DFT results

With HSE06 hybrid DFT, we obtain for Rb₃AuCl₂ in Immm a calculated E_g (direct) of 3.843 eV. With r2SCAN meta-GGA, we obtain for Cd₃Mg₃S₄Te₂ in P3m1 (remark: without LO-TO splitting) a highest-frequency Γ mode without LO–TO splitting of 394 cm^-1. Calculations on GaAl3Sb4 in R3m with HISS yield a calculated E_g (direct) of 1.619 eV. Calculations on BaAgSeF in P4/nmm (uniaxial strain ∥ [100]: +3%) with PET-OMAD-S+D3(BJ) (machine-learned potential) yield a lowest q = 0 optical phonon frequency ν_opt (minus sign if imaginary) of 53.53 cm^-1. Calculations on HfZrIn in P6₃/mmc with DFT (PBEsol) yield a formation energy of -0.23 eV per atom. In experiments on SnS (Pnma) at ambient pressure, the density is 5.08 g/cm³ (288 to 298 K). In experiments on SnS (orthorhombic layered, Pnma), a = 3.98, b = 4.33, c = 11.18 Å (on the paper's own axes). Calculations on α-SnS (under 1 GPa) with r2SCAN meta-GGA yield an a-axis lattice constant of 11.18 Å, a b-axis lattice constant of 3.951 Å, a c-axis length of 4.455 Å, a volumetric mass density of 5.086 g/cm³, an average nearest-neighbor distance of 2.634 Å and a distance from tin to the closest atom in its first coordination shell of 2.634 Å. Measurements on unstrained ZrO2 (tetragonal, P42/nmc) find a band gap of 5.8 eV. With HSE06 hybrid DFT, we obtain for t-ZrO₂ ((100)-plane biaxial strain: -2%) a calculated E_g of 5.60 eV. Calculations on MgScCuSn in F4̄3m (using the MgScPdSn cell parameters) with HSE06 hybrid DFT (remark: without LO-TO splitting) yield a highest-frequency Γ mode without LO–TO splitting of 222 cm^-1. With DFT (PBEsol), we obtain for ordered K₀.₅Na₀.₅BaBr₃ in R3 ((0001)-plane biaxial strain: +1.5%) a lowest q = 0 optical phonon frequency ν_opt (minus sign if imaginary) of 41.05 cm^-1, an orientationally averaged electronic relative permittivity ε_r,∞ of 2.875, a zero-frequency electronic refractive index (directional average) of 1.696 and a birefringence n_∥ − n_⊥ relative to the optic axis of -0.016. With rVV10, we obtain for B1 PbSe ((110)-plane biaxial strain: -1%) a strain-induced change in total energy of 1.779 meV atom⁻¹ and an average in-plane stress (tensile positive) of -0.952 GPa. With DFT (PBEsol), we obtain for SrH₂CdO₂Cl₂ in P3m1 (remark: without LO-TO splitting) a highest-frequency Γ mode without LO–TO splitting of 3614 cm^-1. Calculations on B5PAsSb3 in R3m (+1.5% biaxial strain in the (10-10) plane, other dimensions held) with B3LYP yield a calculated E_g (direct) of 2.174 eV. As measured, SrZrO3 (Pnma) has a volume of 13.79 Å³/atom (diffraction). Calculations on SrZrO3 in Imma with HSE06 hybrid DFT yield a cell volume per atom of 13.9 Å3/atom. With LAK, we obtain for TiRhAs in F4̄3m (uniaxial strain ∥ [111]: -1%) a strain-induced change in total energy of 0.938 meV atom⁻¹ and a uniaxial stress σ (positive in tension) of -1.730 GPa. Calculations on ordered Al₀.₅Ga₀.₅N in P4̄m2 (SL with (m, n) = (2, 2)) with r2SCAN meta-GGA yield an isotropic average of the lattice thermal conductivity tensor at 300 K of 118.2 W/mK, a lattice thermal conductivity κ_⊥ (normal to c) at 300 K of 135.5 W/mK, a c-axis component of the lattice thermal conductivity tensor at 300 K of 83.62 W/mK and an average lattice thermal conductivity of the isotopically pure crystal at 300 K of 127.8 W/mK. Calculations on MgZrNi₂ in P4/mmm with TPSS yield an electronic density of states near the Fermi level (within about 0.2 eV) of 0.671 states/eV per atom and a mean Fermi speed of 4.598 10⁵ m/s. Calculations on La4Al2O in I4/mmm with SevenNet-0 (machine-learned potential) yield a polycrystalline shear modulus in the Voigt-Reuss-Hill approximation of 12.51 GPa, a VRH-averaged elastic modulus E of 34.95 GPa, a C11 of 111.2 GPa, a C12 of 55.21 GPa, a C13 of 35.89 GPa and a C33 of 63.65 GPa. With MACE-MPA-0 (machine-learned potential), we obtain for MgNi₂Al in P4/mmm a C44 of 84.50 GPa, a ν_H of 0.298, a longitudinal wave velocity of the polycrystalline aggregate of 5.811 km s⁻¹, an aggregate shear-wave velocity V_S of 3.116 km s⁻¹ and a Debye characteristic temperature from elastic data of 440.5 K. With optB88-vdW, we obtain for half-Heusler ZrIrAs in F4̄3m a cell volume per atom of 19.6 Å3/atom. Calculations on MgGa₂SnO₆ in R3 with HSE06+BSE yield a refractive index n at 589 nm with electron-hole interaction of 2.042. With mBEEF, we obtain for Mn₃Fe in Pm3̄m an electronic density of states near the Fermi level (within about 0.2 eV) of 1.348 states/eV per atom and a mean Fermi speed of 3.289 10⁵ m/s. With SevenNet-l3i5 (machine-learned potential), we obtain for Ba2Ta2O7 in Imma a formation energy of -2.97 eV per atom. With optB88-vdW, we obtain for Ca2BiSb2 in Immm a B_0 of 41 GPa. With rev-vdW-DF2, we obtain for PdNiAuIn in Pmmm (remark: without LO-TO splitting) a highest-frequency Γ mode without LO–TO splitting of 197 cm^-1.